DFT results

crystal	space group	system	theory	remark	result	experimental value
GeC (germanium carbide)	#166	at p = 6 GPa	PBE+D3(BJ)	doubtful	unit cell dimension a 3.210 angstrom; c lattice constant 18.07 angstrom; mean nearest-neighbor separation 1.853 angstrom; minimum first-shell coordination distance d$_{min}$ of Ge 1.853 angstrom; distance from Ge to its farthest first-shell neighbor 1.853 angstrom	-
SrSnBi$_2$ intermetallic	#139	-	PBE	without LO-TO splitting	highest phonon wavenumber at q = 0 (without LO–TO splitting) 119 cm-1	-
Mn2TlSb2	Iba2	-	PBE	-	largest local magnetic moment (spin contribution) 3.520 Bohr magnetons	-
In$_2$CN	#166	-	PBE	-	D(E) averaged from about 0.2 eV below to about 0.2 eV above E$_F$ 0.440 states/eV per atom; mean Fermi velocity ⟨v$_F$⟩ 4.934 10⁵ m/s; isotropic shear modulus μ (Hill approximation) 71.54 GPa; VRH Young's modulus 182.9 GPa; elastic stiffness constant C$_{11}$ 237.1 GPa; elastic stiffness constant C$_{12}$ 94.64 GPa	-
ordered Sn$_{0.3}$Ge$_{0.4}$Si$_{0.3}$	#8	biaxial ε$_∥$ = +1%, (11$\bar{2}$0) plane	r2SCAN	-	distance from Sn to its farthest first-shell neighbor 2.675 angstrom; perpendicular strain ε$_⊥$ along the (11$\bar{2}$0) normal -0.557 %	-
BaCaTi2O6	Fm-3m	-	r2SCAN	-	unit cell dimension a 7.856 angstrom; mass density 5.056 g cm⁻³; mean nearest-neighbor separation 2.127 angstrom	-
zirconium niobium oxide Zr$_3$Nb$_2$O$_{10}$	#12	under uniaxial strain of -1.6% in the [100] direction	PBEsol	-	unit cell dimension a 11.59 angstrom; cell length b 3.583 angstrom; c lattice constant 8.697 angstrom; mass density 6.530 g cm⁻³; mean nearest-neighbor separation 2.143 angstrom; minimum first-shell coordination distance d$_{min}$ of O 2.117 angstrom	-
SrFePbBi	I4/mmm	-	PBEsol	-	volume per atom 27.1 Å³ per atom	-
ordered Si$_{1.5}$Ge$_{0.5}$Ta	#22	-	PBE	-	volume per atom 16.6 Å³ per atom	-
AgCu$_2$Al$_2$ intermetallic	#160	-	PBE	-	D(E) averaged from about 0.2 eV below to about 0.2 eV above E$_F$ 0.307 states/eV per atom	-
hafnium zirconium chromium nitride HfZrCrN$_3$	#156	under uniaxial strain of +0.75% in the [1$\bar{1}$00] direction	PBEsol	-	mean transverse strain ε$_{trans}$ -0.204 %	-
B2 LuIr	#221	-	SevenNet-0 (machine-learned potential)	-	v$_L$ (polycrystal) 3.455 km s⁻¹; S-wave velocity of the polycrystalline material 1.391 km s⁻¹; Debye temperature Θ$_D$ from the average sound velocity 176.1 K	Debye temperature 254.7 K (cubic, CsCl type, calorimetric, relaxation calorimetry)